Calculations on Ca2CdTeO6 (R3) with r2SCAN+D3(BJ)-ATM yield a theoretical VBM–CBM gap of 2.80 eV. In experiments on Ca2CdTeO6 (P21/c), the band gap is 3.9 eV (powder, diffuse reflectance).